DFT results

formula, space group, system, theory, remark, result, expt.
WMoSeTe3, P3m1, -1.6% biaxial strain in the (0001) plane, GGA-PBEsol, -, computed lowest direct bandgap 0.869 eV, -
IrPd₂Rh, C2/m, -, MACE-MPA-0 (machine-learned potential), -, heat of formation 0.10 eV per atom, -
Ba2SrSn3O9, P4/mmm, +1.5% biaxial strain in the (001) plane, PET-MAD-S 1.6+D3(BJ) (machine-learned potential), -, strain-induced change in total energy 6.439 meV per atom; average in-plane stress (σxx + σyy)/2 (tensile > 0) 4.837 GPa, -
Al₂Si₂Y, P3̄m1, -, r²SCAN, -, electronic DOS g(EF) 0.307 states/eV per atom, -
tetragonal O₃SnTi, -, -, PBEsol+U, -, direction-averaged hole mass mh (harmonic mean) 0.463 m0, -
rutile GeO2, P42/mnm, +2.25% shear strain between [110] and [001], HSE06@PBE, -, computed band gap 3.43 eV, "unstrained GeO2 (rutile, P42/mnm): band gap 4.68 eV (10 K, optical absorption)"
antiperovskite AlCLa₃, -, -, SevenNet-l3i5 (machine-learned potential), -, mean atomic volume 28.2 Å3/atom, -
CoFe₃NiPt, P3m1, -0.75% isotropic strain within the (0001) plane, PET-OMat-S (machine-learned potential), -, strain-induced change in total energy 1.518 meV per atom; average in-plane stress (σxx + σyy)/2 (tensile > 0) -2.703 GPa, -
HfS₂ (hafnium(IV) sulfide), -, "2D form, lattice fixed to that of PtS₂", GGA-PBEsol, without LO-TO splitting, maximum zone-center phonon frequency (no LO-TO splitting) 335 cm^-1, -
O₉Pb₃Ti₂Zr, Pmm2, +2% isotropic strain within the (001) plane, r²SCAN, doubtful, direction-averaged hole mass mh (harmonic mean) 0.572 m0, -
TiRuNiSi2, I-4m2, -, GGA-PBEsol, doubtful: it includes the strain energy of another functional's geometry, heat of formation -0.60 eV per atom, -
BaO₆Ru₂Sr, Imm2, "ε = +3% along [010], all other strain components zero", GGA-PBEsol, -, mean nearest-neighbour (NN) spacing 2.114 Å; shortest O–X distance (X in the first shell) 1.982 Å; largest O–ligand distance in the first coordination shell 2.049 Å, -